Computed values

1. V2B3 (Cmcm, No. 63): r²SCAN lattice parameter a 3.022 Å, b lattice parameter 18.34 Å, c 2.970 Å, density 5.421 g/cm3, mean nearest-neighbour distance 1.938 Å, shortest B–neighbor distance in the first coordination shell 1.719 Å; vs measured: a = 3.06, b = 18.429, c = 2.984 Å (diffraction, on the paper's own axes)
2. In2Ba3O6 (I4/mmm, No. 139): SCAN+rVV10 calculated E_g^dir 1.847 eV
3. Sr3Ca3SnS8 (R-3m), +3% uniaxial strain along [11-20]: r²SCAN mean atomic volume 26.7 A^3/atom
4. AuSr6N (C2/m, No. 12): optB86b-vdW (remark: doubtful: it includes the strain energy of another functional's geometry) formation enthalpy -0.42 eV per atom